Calculated properties

* B2 AuCs, single point on the r2SCAN geometry: G0W0@r2SCAN, plus r2SCAN's shift by spin-orbit coupling computed band gap Eg 2.39 eV; vs lab value: optical gap = 2.6 eV (optical absorption)
* alamosite (O3PbSi): r2SCANh volume per atom 14.9 Å3/atom; vs lab value: volume = 14.93 Å³/atom (diffraction)
* Na2O7Ti3 in No. 11: revPBE (remark: the highest of several in any direction) zone-center LO phonon frequency 895 cm⁻¹
* ClNa3O4W in No. 129: PBE0 computed band gap Eg 7.02 eV
* CeO4P in No. 14: revPBE+D3 elastic stiffness c33 172 GPa, elastic stiffness c44 48.7 GPa, elastic stiffness c66 43.0 GPa
* cubic O3Y2 in No. 206: revTPSS formation energy per atom -3.62 eV/atom; vs lab value: formation enthalpy = -1907 kJ/mol (298 K)
* tetragonal InSe2Tl in No. 140: revPBE computed band gap Eg 0.93 eV; vs lab value: band gap = 1.2 eV (indirect)
* alpha-Bi2Te3: AM05 (remark: it relaxed far from the starting structure) length of lattice vector a 4.368 Å, cell length c 45.776 Å; vs lab value: a = 4.39, c = 30.502 Å (tetradymite-type)